Computed values

rhombohedral NiIrF6 (nickel iridium fluoride) (No. 148) was studied in r2SCAN+U, where its average volume per atom equals 12.1 Å³/atom.
monoclinic Fe6Al5Ge (iron aluminum germanide) (No. 10) was studied in DFT (r2SCAN), where its average volume per atom equals 12.8 Å³/atom.
Within r2SCAN+rVV10, tetragonal Tl2PdCl4 (thallium palladium chloride) (No. 123) is found to have an average volume per atom of 29.6 Å³/atom. In experiments on it, the volume is 31.39 Å³/atom (diffraction).
triclinic Cs2Al2O(PO4)2 (No. 2) was studied in DFT (r2SCAN), where its average volume per atom equals 16.7 Å³/atom.
tetragonal Tl3CoCl5 (thallium cobalt chloride) (No. 140) was studied in r2SCAN+U+rVV10, where its average volume per atom equals 27.2 Å³/atom. In experiments on it, the volume is 28.62 Å³/atom (diffraction).
orthorhombic AgAlSeS (No. 24) was studied in DFT (r2SCAN), where its average volume per atom equals 22.8 Å³/atom.
HfZrS6 (Pm) was studied in r2SCAN+rVV10, where its average volume per atom equals 20.7 Å³/atom.
Within r2SCAN+U, triclinic cobalt pyroborate (Co2B2O5) (No. 2) is found to have an average volume per atom of 9.7 Å³/atom. Experimentally, it has a volume of 9.73 Å³/atom (diffraction).
Within r2SCAN+rVV10, CsCdBr3 (P63/mmc) is found to have an average volume per atom of 33.6 Å³/atom. Measurements on CsCdBr3 (P63mc) find a volume of 34.87 Å³/atom (293 K, diffraction).
Within DFT (r2SCAN), K2Al2Sb2O7 (P-3m1) is found to have an average volume per atom of 17.1 Å³/atom. In the lab, it shows a volume of 17.00 Å³/atom (293 K, diffraction).
orthorhombic SrCdGeS4 (No. 40) was studied in r2SCAN+rVV10, where its average volume per atom equals 24.3 Å³/atom.
Within DFT (r2SCAN), orthorhombic strontium lutetium oxide (SrLu2O4) (No. 63) is found to have an average volume per atom of 14.1 Å³/atom.
ilmenite NaSbO3 (R-3) was studied in DFT (r2SCAN), where its average volume per atom equals 13.0 Å³/atom. In experiments on it, the volume is 12.92 Å³/atom (diffraction).
Within DFT (r2SCAN), monoclinic NdCrOSe2 (No. 12) is found to have an average volume per atom of 18.6 Å³/atom.
orthorhombic Mg3ZnO4 (magnesium zinc oxide) (No. 47) was studied in DFT (r2SCAN), where its average volume per atom equals 9.4 Å³/atom.
Within DFT (r2SCAN), rocksalt indium monoarsenide is found to have an average volume per atom of 23.0 Å³/atom. When InAs (F-43m) is measured, the volume is 27.79 Å³/atom (diffraction).